DFT results

Cd$_4$HgSe$_5$ [I-4m2, #119] by PBEsol+D3(BJ) → elastic Debye temperature 162.7 K
As$_2$Se$_3$, freestanding sheet by r²SCAN+D3(BJ) → ionization energy 5.2 eV
W5Mo2 [Fmmm] by PBE → lowest optical phonon at the zone centre (negative if imaginary) 55.21 cm⁻¹
ScTaP$_2$Cl$_2$ [P2/m, #10] by PBE+D3(BJ) → density 4.909 g/cm³, mean distance to the nearest neighbour 2.482 Å, lattice constant a 5.989 Å, lattice constant b 3.251 Å, lattice constant c 6.264 Å, β of the conventional cell 95.74 °
SnCdO$_2$ [P4mm, #99], on the lattice of SnGeO2 by r²SCAN+rVV10 (remark: doubtful: the gap is so narrow that the bands may be inverted) → hole mass (harmonic mean over directions) 1.210 m_e
Sn3N2P2 [P21/m] by vdW-DF-cx (remark: doubtful) → density of states within about 0.4 eV of the Fermi level 0.032 states/eV per atom
MnTe [Fm-3m, #225], +1.5% biaxial strain in the (111) plane by SevenNet-0 (machine-learned potential) (remark: not the ground state) → energy relative to the unstrained cell 2.153 meV/atom, mean in-plane stress, positive in tension 0.977 GPa
ZrNb$_3$Mo$_2$N$_6$ [P3m1, #156] by PET-OMAD-S (machine-learned potential) → bulk modulus 303 GPa
cotunnite-type SrH$_2$ [Pnma, #62], -2.4% biaxial strain in the (001) plane by WC → volume 14 Å³/atom; vs experimental value: unstrained SrH2 (Pnma): volume 14.93 Å³/atom (293 K, diffraction)
Zn$_4$S$_3$Se [P3m1, #156] by LDA+U → volume 19 Å³/atom
BaCo2Si2 [P21/c] by PBE → net magnetic moment 0.0 μB/atom
Li$_2$SmNd [Fm-3m, #225] by r²SCAN → net magnetic moment 2.8 μB/atom
Ti$_2$CN [Pmm2, #25], -0.8% uniaxial strain along [010] by PBEsol → volume 10 Å³/atom
PtNiGeSi [P2$_1$, #4], +2% biaxial strain in the (100) plane by PBE → density of states at the Fermi level 0.440 states/eV per atom
AuAgGa$_4$ [Pmn2$_1$, #31] by PET-OMat-S (machine-learned potential) → formation energy -0.1 eV/atom
CaGa$_2$P$_2$ [P6$_3$/mmc, #194], +2.4% biaxial strain in the (0001) plane by CHGNet 0.3.0 (machine-learned potential) → volume 22 Å³/atom
B2 AuZn [Pm-3m], -2% biaxial strain in the (001) plane by PBE (remark: without LO-TO splitting) → highest zone-center phonon frequency 138 cm-1
Tl$_3$SbS$_3$ [R3m, #160], +2.25% uniaxial strain along [11-20], other dimensions held by PBEsol (remark: doubtful) → static dielectric constant 25
cuprite (Cu$_2$O), -3% uniaxial strain along [111] by HSE06 → computed band gap 2.0 eV; vs experimental value: unstrained Cu2O (Pn-3m): band gap 2.0 eV (bulk)
La$_2$RuBiO$_6$ [Fm-3m, #225] by AM05 → density of states within about 0.2 eV of the Fermi level 0.403 states/eV per atom, spin polarisation near the Fermi level -56.69 %, largest spin moment on one atom 0.509 μB
Ge2InSbTe5 [Cm] by rev-vdW-DF2 → volume 32 Å³/atom
cubic perovskite SrZrO$_3$ by LDA → mean electron effective mass 0.46 m_e
Mo$_2$Ti$_3$N$_5$ [Immm, #71] by PBEsol → density 7.052 g/cm³, mean distance to the nearest neighbour 2.086 Å, lattice constant a 2.976 Å, lattice constant b 4.200 Å, lattice constant c 15.28 Å, mean distance from the Mo site to its 6 nearest neighbours 2.140 Å
Cd4SSe2Te [Cm], -3% uniaxial strain along [010], other dimensions held by Stillinger-Weber (force field) → energy relative to the unstrained cell 7.336 meV/atom, uniaxial stress, positive in tension -2.866 GPa
La$_2$YLuO$_6$ [Pm, #6], -3.6% uniaxial strain along [010] by SevenNet-0 (machine-learned potential) → volume 15 Å³/atom
GaN [P63/mmc], at 2 GPa by HSE06@PBE → computed band gap 2.5 eV; vs experimental value: GaN (wurtzite, P63mc) at ambient pressure: band gap 3.42 eV
CaSrNF [R3m] by vdW-DF-cx → volume 17 Å³/atom
half-Heusler LiCdP [F-43m] by PBEsol → lowest optical phonon at the zone centre (negative if imaginary) 211.8 cm⁻¹, birefringence (extraordinary less ordinary index) 0.000
CsNaF$_2$ [R-3m, #166] by revPBE → mean electron effective mass 0.47 m_e
Pb2Si3C2Ge3 [R3m] by SCAN (remark: doubtful: it includes the strain energy of another functional's geometry) → formation energy 0.5 eV/atom
SiIn [I-4m2, #119], at 1.5 GPa by PET-OMat-S (machine-learned potential) → volume 21 Å³/atom
Mg4STe3 [P-4m2], +1.5% biaxial strain in the (001) plane by optB88-vdW → computed smallest direct gap 2.375 eV